Computed values

## Na2LaBiTe4 (P2/m, no. 10), Sr replacing La (Sr_La), 1-in-4 replacement
r2SCAN results
substitution energy: 1.65 eV

## La2AlGa (Cmcm)
PBEsol results
bulk modulus B: 60 GPa

## MgTe (F-43m), Bi substituting for Mg, 1 in 16
PBEsol+SOC results
remark: doubtful
total spin magnetic moment of the cell: 0.360 μB
maximum site-projected spin moment: 0.102 μB
largest absolute orbital contribution to an atom's magnetic moment: 0.162 μB

## CsZnAgS2 (Cmme)
PBEsol results
atomic volume: 25.5 Å^3/atom

## La3RhAu, film with its surfaces parallel to the (110) planes, thickness t ≈ 12 Å (ordered-cell indices)
PBEsol results
DOS within ~0.2 eV of E_F: 1.113 states/eV per atom

## PdSi2 (Pnnm, no. 58)
LAK results
remark: doubtful: the k-mesh, or the interpolation on it, may be too coarse
DOS within ~0.4 eV of E_F: 0.302 states/eV per atom

## barium carbonate (BaCO3) (Imm2, no. 44), N replacing O (N_O) (4-fold site), 1-in-18 replacement
PBEsol results
calculated maximum gap around the Fermi energy: 3.020 eV
calculated energy gap between occupied and unoccupied states: 1.312 eV

## V2CrMo3Mn6 (I4mm, no. 107)
r2SCAN results
remark: doubtful: a missing or small moment may come from starting with too little spin, or none
heat of formation: 0.20 eV per atom

## VMoTaO6 (P-42_1m, no. 113)
PBEsol results
remark: without LO-TO splitting
highest optical phonon frequency at Γ: 797 cm⁻¹

## TaWC2 (P-6m2, no. 187)
r2SCAN results
atomic volume: 10.9 Å^3/atom

## V2MoAu (P4/nmm, no. 129)
PBEsol results
heat of formation: -0.09 eV per atom

## PtCuAl4 (1 0 0) surface (C2/m, no. 12), film 6.7 angstroms in thickness
r2SCAN results
mean NN distance: 2.453 angstrom
vertical distance between the film's topmost and bottommost nuclei: 4.543 angstrom
minimum interatomic distance: 2.421 angstrom

## WAlO4 (C2/m, no. 12), Bi replacing W (Bi_W), 1-in-8 replacement
r2SCAN results
lattice parameter a: 9.143 angstrom
unit-cell edge length b: 5.840 angstrom
cell parameter along the c axis: 4.572 angstrom
⟨d_NN⟩ (dopant site, 6-fold coordination): 2.165 angstrom
relative change in volume per atom: 2.717 %

## LaYIrGa (0 1 0) surface (Amm2, no. 38), film 10.4 angstroms in thickness
HISS results
remark: doubtful: it includes the strain energy of another functional's geometry
surface energy per unit area: 1.00 J m⁻²

## Rb2Mg3GeP4 (C222), neutral H interstitial, 30-atom cell, from the pure elements
r2SCAN results
formation enthalpy: 0.89 eV

## BaMgAl2Si (0 1 0) surface (Imm2, no. 44), film 9.2 angstroms in thickness
SCAN+rVV10 results
vacuum work function: 3.38 eV

## KNaHgTe2 (I-4m2, no. 119), neutral Te on the Hg site (Te_Hg), 25-atom supercell, referenced to the pure elements
MACE-MPA-0 (machine-learned potential) results
formation enthalpy: 0.57 eV

## KMnTe2 (1 0 0) surface (I-4m2, no. 119), film 6.4 angstroms in thickness
PBEsol results
DOS within ~0.2 eV of E_F: 0.409 states/eV per atom
maximum site-projected spin moment: 4.197 μB

## SnGe2STe2 (P3m1, no. 156), Pb replacing Ge (Pb_Ge) (next to 3 S and 3 Te), 1-in-8 replacement
LDA results
remark: doubtful: it includes the strain energy of another functional's geometry
substitution energy: -0.35 eV

## Pt8Ni (1 0 0) surface (I4/mmm, no. 139), film 4.1 angstroms in thickness
SevenNet-0 (machine-learned potential) results
surface energy per unit area: 2.04 J m⁻²

## RhPtNiAl3 (P4mm, no. 99), Pb replacing Al (Pb_Al) (next to 5 Al, 4 Ni and 4 Pt), 1-in-12 replacement
PBEsol results
DOS within ~0.4 eV of E_F: 0.384 states/eV per atom

## ZrTiNi2Ge2 (11-20) surface (R3m, no. 160), film 8.1 angstroms in thickness
HSE06 results
calculated min. direct gap: 0.472 eV

## Sc5SiSe4 (I4/m, no. 87)
HSEsol results
calculated VBM–CBM gap: 0.00 eV

## clinopyroxene CaZnGe2O6
r2SCAN+SOC results
calculated min. direct gap: 3.348 eV

## Mn2Fe2PdPt5Ni6 (Fmm2, no. 42)
SOGGA11 results
remark: doubtful: it includes the strain energy of another functional's geometry
mixing enthalpy with respect to Pmmm MnFePt3Ni3 and Pmmm MnFePd3Ni3: 0.031 meV per atom

## Pb2SSe (0 0 1) surface (P4/nmm, no. 129), film 12.3 angstroms in thickness
r2SCAN results
calculated VBM–CBM gap: 1.36 eV
experiment: bulk PbS0.5Se0.5 (alloy, Fm-3m): band gap 0.33 eV (300 K)

## Cs3BP2 (1 1 0) surface (C2/c, no. 15), film 13.2 angstroms in thickness
HSE06 results
calculated VBM–CBM gap: 1.73 eV

## NdP5 (P21/m)
N12 results
remark: doubtful: the result may owe much to the strain of another method's geometry
DOS within ~0.4 eV of E_F: 0.645 states/eV per atom

## Ta2VC2 (R-3m), (11-20) surface, 4.6 Å film
HSE06 results
DOS within ~0.2 eV of E_F: 0.562 states/eV per atom

## LaMnIn5 (P4/mmm, no. 123), Cd replacing In (Cd_In) (12-fold site), 1-in-20 replacement
WC results
DOS within ~0.4 eV of E_F: 0.583 states/eV per atom
spin polarisation near the Fermi level: -29.46 %
total spin magnetic moment of the cell: 11.24 μB
maximum site-projected spin moment: 3.073 μB

## InAu5Sb2 (1 0 0) surface (P2_1/m, no. 11), film 9.7 angstroms in thickness
r2SCAN results
calculated VBM–CBM gap: 0.00 eV

## TiNbMoAl5 (P4/mmm), neutral Al vacancy (next to 6 Al, 2 Mo, 2 Nb and 2 Ti), 32-atom cell
LAK results
DOS within ~0.4 eV of E_F: 0.468 states/eV per atom